Computed values

crystal	space group	case	observed	theory	result
ScAlP2	P3m1	-	-	LDA	elastic constant C33 107.2 GPa; elastic constant C44 9.06 GPa; Poisson's ratio (Hill average) 0.402; longitudinal speed of sound in a polycrystal 6.271 km/s; transverse speed of sound in a polycrystal 2.543 km/s; elastic Debye temperature 304.2 K
rhombohedral scandium aluminate	R32, #155	-	ScAlO3 (perovskite, Pnma): longitudinal speed of sound = 10.08 km/s (isotropic aggregate), transverse speed of sound = 5.72 km/s (isotropic aggregate value)	r2SCAN	elastic constant C33 339.3 GPa; elastic constant C44 108.0 GPa; Poisson's ratio (Hill average) 0.281; longitudinal speed of sound in a polycrystal 9.644 km/s; transverse speed of sound in a polycrystal 5.323 km/s; elastic Debye temperature 818.0 K
greenockite (cadmium sulfide)	-	-	C33 = 93.7 GPa (300 K), C44 = 15.04 GPa (hexagonal, single crystal, constant electric field), Poisson's ratio = 0.38 (hexagonal, polycrystal, 293 K), longitudinal speed of sound = 4.24 km/s (wurtzite), transverse speed of sound = 1800 m/s (hexagonal, class 6mm, piezoelectrically stiffened shear mode v4D), Debye temperature = 219 K (wurtzite, 0 K)	PBE	elastic constant C33 86.07 GPa; elastic constant C44 14.94 GPa; Poisson's ratio (Hill average) 0.356; longitudinal speed of sound in a polycrystal 4.095 km/s; transverse speed of sound in a polycrystal 1.937 km/s; elastic Debye temperature 218.3 K
tetragonal ordered CdSe0.5Te0.5	P-4m2, #115	-	-	PBEsol	elastic constant C33 56.44 GPa; elastic constant C44 20.20 GPa
SnGeSTe	R3m	-	-	PBEsol	elastic constant C33 51.39 GPa; elastic constant C44 33.60 GPa; Poisson's ratio (Hill average) 0.238; longitudinal speed of sound in a polycrystal 3.761 km/s; transverse speed of sound in a polycrystal 2.206 km/s; elastic Debye temperature 245.5 K
tetragonal Hf2O8SiSn	I-4m2, #119	-	-	PBEsol	elastic constant C33 446.2 GPa; elastic constant C44 54.53 GPa; Poisson's ratio (Hill average) 0.354; longitudinal speed of sound in a polycrystal 6.411 km/s; transverse speed of sound in a polycrystal 3.046 km/s; elastic Debye temperature 447.8 K
2H-MoTe2	P63/mmc	at 1 GPa	MoTe2 (P63/mmc) at ambient pressure: C33 = 54 GPa (Raman interlayer breathing mode frequencies), C44 = 25 GPa (Raman interlayer shear mode frequencies)	rev-vdW-DF2	elastic constant C33 64.71 GPa; elastic constant C44 26.53 GPa
hexagonal MoS4Ta	P-6m2, #187	-	-	rVV10	elastic constant C33 58.93 GPa; elastic constant C44 9.38 GPa; Poisson's ratio (Hill average) 0.276
rhombohedral AsBInN	R3m, #160	-	-	PBEsol	elastic constant C33 294.1 GPa; elastic constant C44 44.36 GPa
rhombohedral ordered In0.4Ga0.6N	R3m, #160	-	-	PBEsol	elastic constant C33 336.9 GPa; elastic constant C44 59.27 GPa; Poisson's ratio (Hill average) 0.301; Vickers hardness (empirical estimate) 11.10 GPa; longitudinal speed of sound in a polycrystal 6.293 km/s; transverse speed of sound in a polycrystal 3.360 km/s
tetragonal CdLi2Se4Si	I-4, #82	-	-	r2SCAN	elastic constant C33 49.92 GPa; elastic constant C44 22.97 GPa
tetragonal O6PbSr2Zr	P4/mmm, #123	-	-	LDA	elastic constant C33 314.5 GPa; elastic constant C44 61.92 GPa; Poisson's ratio (Hill average) 0.284; longitudinal speed of sound in a polycrystal 6.307 km/s; transverse speed of sound in a polycrystal 3.462 km/s; elastic Debye temperature 474.4 K
wurtzite ZnS	P63mc	-	C33 = 140.8 GPa, C44 = 28 GPa (single crystal, ultrasonic)	LDA	elastic constant C33 155.8 GPa; elastic constant C44 28.89 GPa
rhombohedral GeLi8O6	R-3, #148	-	-	PBEsol	elastic constant C33 191.3 GPa; elastic constant C44 84.18 GPa; Poisson's ratio (Hill average) 0.238; longitudinal speed of sound in a polycrystal 7.986 km/s; transverse speed of sound in a polycrystal 4.684 km/s; elastic Debye temperature 771.9 K
tetragonal Ga3P2Sb	I-4m2, #119	-	-	PBEsol	elastic constant C33 111.7 GPa; elastic constant C44 51.14 GPa; Poisson's ratio (Hill average) 0.250; Vickers hardness (empirical estimate) 6.433 GPa; longitudinal speed of sound in a polycrystal 5.163 km/s; transverse speed of sound in a polycrystal 2.981 km/s
CuPt-ordered GaP0.5As0.5	R3m, #160	lattice parameters set to Al2PAs values	-	PBEsol	elastic constant C33 152.1 GPa; elastic constant C44 42.05 GPa; Poisson's ratio (Hill average) 0.230; longitudinal speed of sound in a polycrystal 5.356 km/s; transverse speed of sound in a polycrystal 3.172 km/s; elastic Debye temperature 375.2 K